Benchmark for C10H7F3N2O2 (P21)

### Volume
| source | value | notes |
|---|---|---|
| experiment | 11.67 Å³/atom | 293 K, diffraction |
| r²SCAN+rVV10 | 10.66 Å³/atom | calculated |